{"compound": "Tl₂CuVSe₄(001) surface", "space_group": "Fddd", "method": "r²SCAN+rVV10", "surface energy [J/m2]": 0.18}
{"compound": "Ba₆AgS₅", "space_group": "P-3m1", "method": "r²SCAN+rVV10", "calculated band gap [eV]": 0.00}
{"compound": "Ba₂La₈Al₂BiO₃Te", "space_group": "Cmmm", "method": "r²SCAN+rVV10", "surface energy of the lowest termination of the easiest face [J/m²]": 0.41, "work function of the lowest termination of the easiest face [eV]": 1.85}
{"compound": "Zr₅C₄", "space_group": "C2/m", "method": "DFT (r2SCAN)", "bulk modulus [GPa]": 184}
{"compound": "InGaSb₂", "space_group": "I-42d", "method": "hybrid DFT (HSE06)", "calculated least direct gap [eV]": 0.47, "calculated band gap with spin-orbit coupling [eV]": 0.23, "density [g/cm³]": 5.59, "energy above competing phases [meV/atom]": 7, "experiment": "Ga0.5In0.5Sb (alloy, F-43m): band gap 0.43 eV, band gap 0.34 eV"}
{"compound": "Dy₂Ru₂Sn", "space_group": "C2/c", "method": "DFT (r2SCAN)", "density [g/cm³]": 10.06, "energy above competing phases [meV/atom]": 11, "states at Fermi level [per eV per atom]": 0.28}
{"compound": "Mn₂FeNiGe₂", "space_group": "P2₁/m", "method": "DFT (r2SCAN)", "formation energy [eV/atom]": -0.23}
{"compound": "Sc₃Ti₃N₅", "space_group": "C2/m", "method": "DFT (r2SCAN)", "formation energy [eV/atom]": -1.92}
{"compound": "rhombohedral AlV₂O₄", "method": "DFT (r2SCAN)", "formation energy [eV/atom]": -2.83}
{"compound": "ScWMo2", "space_group": "P4/nmm", "method": "DFT (r2SCAN)", "density [g/cm³]": 9.95, "energy above competing phases [meV/atom]": 21, "cohesive energy [eV/atom]": 5.79, "states at Fermi level [per eV per atom]": 0.53}
{"compound": "YPd₅Bi₂", "space_group": "I4/mmm", "method": "DFT (r2SCAN)", "shear modulus [GPa]": 21, "Young's modulus [GPa]": 55}
{"compound": "WAlGe", "space_group": "P3₂12", "system": "slab: large", "method": "DFT (r2SCAN)", "remark": "+3.38 eV on another face", "adsorption energy of C less that of O by r2SCAN [eV]": 3.08}
{"compound": "HfMnIr₂", "space_group": "Fm-3m", "method": "DFT (r2SCAN)", "net magnetic moment [μB/atom]": 1.25}
{"compound": "MnPt₄", "space_group": "Cmmm", "method": "DFT (r2SCAN)", "volume [Å³/atom]": 15.0}
{"compound": "Ta₄Co₆Rh₅Ir(211) surface", "space_group": "I-4m2", "method": "DFT (r2SCAN)", "surface energy [J/m2]": 2.76}
{"compound": "Co₄GeP₃(100) surface", "space_group": "P2₁/m", "method": "DFT (r2SCAN)", "remark": "on (100), next to Co and Ge", "energy of H2's fragments side by side in r2SCAN [eV]": -0.68}
{"compound": "Rb₃IrO₅", "space_group": "Cmcm", "method": "DFT (r2SCAN)", "formation energy [eV/atom]": -1.31}
{"compound": "CuAlO(OH)₂", "space_group": "P2₁", "method": "hybrid DFT (HSE06)", "calculated least direct gap [eV]": 4.52}
{"compound": "Li₆SbAs", "space_group": "I4₁/amd", "method": "the study of doping limits (r²SCAN, against HSE06's band edges)", "p-type doping limit above the valence-band top [eV]": -0.55, "n-type doping limit below the conduction-band bottom [eV]": 0.24}
{"compound": "Sm₃Cu₃Sb₄", "space_group": "I-43d", "method": "hybrid DFT (HSE06)", "remark": "4f levels left out", "calculated band gap [eV]": 0.50}
{"compound": "CdAl₃PbAs₅", "space_group": "P1", "method": "DFT (r2SCAN)", "density [g/cm³]": 5.07, "energy above competing phases [meV/atom]": 52, "cohesive energy [eV/atom]": 3.28}
{"compound": "CaV3O4", "space_group": "Pmma", "method": "r²SCAN+U", "largest atomic moment [μB]": 2.24, "magnetisation [T]": 0.00, "lead of parallel spins over the best other order [meV per magnetic atom]": -213}
{"compound": "3R-molybdenum ditelluride", "method": "optB86b-vdW", "volume [Å³/atom]": 25.5, "experiment": "MoTe2 (P63/mmc): volume 24.96 Å³/atom (diffraction)"}
{"compound": "CsTaN₂(100) surface", "space_group": "I-42d", "method": "r²SCAN+rVV10", "ionization energy [eV]": 3.07}
{"compound": "Zr₂TiNi₂(221) surface", "space_group": "Pnnm", "system": "no spin", "method": "DFT (r2SCAN)", "work function [eV]": 3.95}
{"compound": "beryllium sulfide (BeS)", "space_group": "R3m", "method": "DFT (r2SCAN)", "net magnetic moment [μB/atom]": 0.00}
{"compound": "Cu₂Ni₄(TeO₆)(TeO₃)₂", "space_group": "P2₁2₁2", "method": "r²SCAN+U", "calculated least direct gap [eV]": 1.69}
{"compound": "beta-SnSe", "space_group": "Cmcm", "system": "(010) surface", "method": "r²SCAN+rVV10", "ionization energy [eV]": 4.42, "experiment": "SnSe (orthorhombic (GeS-type, Pnma)): ionisation energy 4.92 eV ((100) face, XPS secondary cut-off)"}
{"compound": "SrLa₂O₄", "space_group": "Fd-3m", "method": "r²SCAN (on a learned potential's structures, which DFT didn't relax again where its forces were small, with any size correction from that potential's own relaxations)", "migration barrier for interstitial H in all three directions [eV]": 0.63}
{"compound": "Nb₂Ge", "space_group": "Pnma", "method": "DFT-PBEsol", "volume [Å³/atom]": 16.8}
{"compound": "Zr₂ON₂", "space_group": "Fddd", "method": "DFT (r2SCAN)", "net magnetic moment [μB/atom]": 0.00}
{"compound": "Ca₂Cu₂Ga", "space_group": "Immm", "method": "DFT (r2SCAN)", "bulk modulus [GPa]": 55}